Within DFT (r2SCAN), a Zr_V center (site 1 of 4) in CaV₄O₁₀ in Pm, #6 (1 out of 8) is found to have a D(E) averaged from about 0.4 eV below to about 0.4 eV above EF of 0.171 states/eV per atom and a largest local magnetic moment (spin contribution) of 0.679 μB.
Li₂SiGe₃As₆ in P1, #1 was studied in PET-MAD-S 1.6 (machine-learned potential), where its G_Hill equals 25.34 GPa, its Hill-averaged Young's modulus equals 64.79 GPa, its highest Γ-point phonon frequency of the simulation cell equals 423.0 cm^-1, its mixing enthalpy with respect to Imm2 LiGe₂As₃ and Imm2 LiSi₂As₃ equals -1.470 meV/atom, its Poisson's ratio νH in the Hill approximation equals 0.278 and its longitudinal sound velocity vl (polycrystalline) equals 4.369 km s⁻¹.
Ba₃TiFe₂O₉ in P3̄m1, #164 was studied in SCAN+rVV10, where its theoretical HOMO-LUMO gap equals 0.000 eV.
Au substituting for Rh in SrRhZnIn in R3m (1 in 8) was studied in DFT-PBEsol, where its energy of substitution equals -0.33 eV.
Within r2SCAN+SOC, the (100) surface of PtSnTe in Pca21 (13.0 Å film) is found to have a work function Φ of 4.65 eV.
Fe4Co2SiGe in P-4m2 was studied in DFT (r2SCAN), where its V/N equals 11.2 Å³/atom.
When undoped BaSnO3 (cubic perovskite, Pm-3m) is measured, the band gap is 2.99 eV (single crystal, 300 K, optical absorption). Within BEEF-vdW, a B_Sn center in cubic BaSnO₃ in Pm3̄m, #221 (1 out of 8) (remark: doubtful: the cell isn't fully relaxed) is found to have a theoretical largest gap near EF of 0.898 eV and a theoretical HOMO-LUMO gap of 0.000 eV.
Within HISS, an ordered In₀.₅Al₀.₅Se(112̄0) slab in R3m, #160 (film thickness 5.6 Å) is found to have a theoretical VBM–CBM gap of 1.62 eV.
Br substituting for Cl (site 2 of 2) in Fr2AsCl5 in I4mm (1 in 20) was studied in r2SCAN+rVV10 (remark: doubtful: it includes the strain energy of another functional's geometry), where its energy of substitution equals 0.28 eV.
Within DFT-PBEsol, Pt5Zn in P4/mmm (remark: without LO-TO splitting) is found to have a top zone-centre optical mode of 215 cm^-1.
Within WC, a K₃WS₄(001) slab in I4̄3m, #217 (film thickness 15.2 Å) (remark: doubtful: it includes the strain energy of another functional's geometry) is found to have a γ_surf of 0.25 J/m2.
The (11-20) surface of HgBiAs in P3m1 (6.1 Å film) was studied in DFT-PBEsol, where its D(E) averaged from about 0.2 eV below to about 0.2 eV above EF equals 0.051 states/eV per atom.
Within rev-vdW-DF2, a Pt₃In₈Ga(111) slab in Pm3̄m, #221 (film thickness 7.4 Å) is found to have a work function Φ of 4.34 eV.
Within DFT-PBEsol, LaIrSb in P31m, #157 is found to have a D(E) averaged from about 0.4 eV below to about 0.4 eV above EF of 0.540 states/eV per atom.
Within HSEsol, a Ca₂Cu₂Ga(010) slab in C2/c, #15 (film thickness 11.1 Å) is found to have a D(E) averaged from about 0.2 eV below to about 0.2 eV above EF of 0.474 states/eV per atom.
Within hybrid DFT (HSE06), the (001) surface of Ni3Ge in Pmmn (8.6 Å film) (remark: doubtful: it includes the strain energy of another functional's geometry) is found to have a γ_surf of 1.64 J/m2.
Within r2SCAN+rVV10, Au substituting for Cu (next to 12 Cu) in AgCu4 in I4/mmm (1 in 20) is found to have a D(E) averaged from about 0.4 eV below to about 0.4 eV above EF of 0.266 states/eV per atom.
A Zn_Hf⁰ center in HfPd₅Zn in P4/mmm, #123 (simulation box of 28 atoms) was studied in hybrid DFT (HSE06), where its D(E) averaged from about 0.4 eV below to about 0.4 eV above EF equals 0.312 states/eV per atom.
Within DFT (r2SCAN), Sc₃FeSi₃ in C2/m, #12 is found to have a D(E) averaged from about 0.4 eV below to about 0.4 eV above EF of 0.590 states/eV per atom.
Within DFT (r2SCAN), an Ag_Sn center in niggliite (PtSn) (1 out of 16) is found to have an energy of substitution of 1.20 eV.
a La₂WO₆(010) slab in Pmn2₁, #31 (film thickness 8.8 Å) was studied in DFT-PBEsol, where its ionization potential (IP) equals 6.45 eV.
Within SG4, an Ir₃CuZn₄(100) slab in I4/mmm, #139 (film thickness 8.4 Å) is found to have a theoretical VBM–CBM gap of 0.00 eV.
Within DFT (r2SCAN), a Mo_Nb⁰ center (site 1 of 2) in TaNb₂MoCo₁₂ in I4mm, #107 (simulation box of 32 atoms) is found to have a D(E) averaged from about 0.4 eV below to about 0.4 eV above EF of 0.800 states/eV per atom.
Ni₅In in Cmmm, #65 was studied in AM05 (remark: doubtful: it includes the strain energy of another functional's geometry), where its heat of formation equals 0.02 eV per atom.
A V_P⁰ center (site 2 of 6) in Ga₃Al₄P₆Sb in R3m, #160 (42-atom supercell, elemental reference states) was studied in DFT-PBEsol, where its defect formation enthalpy ΔHf equals 3.62 eV.
A Si_Ga center (site 3 of 4) in Ga₄Al₃P₂As₅ in R3m, #160 (1 out of 12) was studied in DFT (r2SCAN), where its a equals 3.973 Å, its c equals 67.85 Å, its mean dopant-site bond length (CN = 4) equals 2.381 Å and its change in cell volume per atom equals -0.011 %.
an In₃AlN₂As₂(010) slab in Cm, #8 (film thickness 3.6 Å) was studied in hybrid DFT (HSE06) (remark: doubtful: it includes the strain energy of another functional's geometry), where its γ_surf equals 0.31 J/m2.
Within DFT (r2SCAN), a CaLa₂HfO₆(010) slab in P2₁/c, #14 (film thickness 11.9 Å) is found to have a theoretical VBM–CBM gap of 3.79 eV.
A sheet of InSbSe in Cm (1 layer) was studied in PBEsol+D3(BJ) (remark: doubtful), where its ionization potential (IP) equals 5.08 eV.
WMo₂Ru₅ in Fmm2, #42 was studied in PET-OMat-S (machine-learned potential), where its heat of formation equals -0.03 eV per atom.
Within hybrid DFT (HSE06), ScGaO₃ in P6₃/mmc, #194 is found to have a theoretical largest gap near EF of 3.787 eV and a theoretical HOMO-LUMO gap of 3.787 eV.
An Ir_Rh center in RhAsS in Pca2₁, #29 (1 out of 8) was studied in PBEsol+DMFT, where its highest long-lived on-site d-electron moment in the paramagnetic (PM) phase equals 0.044 μB and its instantaneous d-shell moment (maximum over sites) equals 1.159 μB.